Calculated properties

crystal	symmetry	system	functional	remark	result	measured
Al2PAs	No. 160	+0.75% strain applied along the [11-20] axis	SevenNet-l3i5+D3(BJ) (machine-learned potential)	without LO-TO splitting	highest zone-center phonon 420 cm-1	-
NbMo3C3Si	No. 71	-	GGA-PBE	-	volume 12.0 Å³/atom	-
In2Mn3Re3C2	No. 99	-	GGA-PBEsol	not the ground state	density of states within about 0.2 eV of the Fermi level 0.954 states/eV per atom; spin polarisation near the Fermi level 2.55 %; largest spin moment on one atom 1.962 μB	-
RhPtAl2	C2/m	-	r²SCAN	-	density of states within about 0.2 eV of the Fermi level 0.540 states/eV per atom; mean Fermi velocity 5.470 10⁵ m/s	-
GeBiGaTe4	No. 119	-	WC	-	formation energy -0.03 eV/atom	-
zinc-blende ZnSe	F-43m	-1.5% biaxial strain in the (001) plane	Stillinger-Weber (force field)	-	lowest optical phonon at the zone centre (negative if imaginary) 339.2 cm⁻¹	-
wurtzite GaN	P63mc	-	GGA-PBEsol	-	volume 11.4 Å³/atom	volume = 11.52 Å³/atom (diffraction)
SnIn2CdO6	No. 187	-	r²SCAN	doubtful: it includes the strain energy of another functional's geometry	formation energy -1.49 eV/atom	-
TiGeSi	Fdd2	at 3 GPa	GGA-PBE	-	longest distance from Ti to its first shell of neighbours 2.825 Å; change in volume -2.269 %	-
TaNaS3	No. 161	-	r²SCAN	without LO-TO splitting	highest zone-center phonon 476 cm-1	-
Ag2Ba2PAs	No. 187	-	GGA-PBEsol	-	elastic constant C44 31.17 GPa	-
ScBSe3	No. 119	(001)-plane biaxial strain: +1.5%	PET-MAD-S 1.6 (machine-learned potential)	-	energy relative to the unstrained cell 5.873 meV/atom; mean in-plane stress, positive in tension 2.950 GPa	-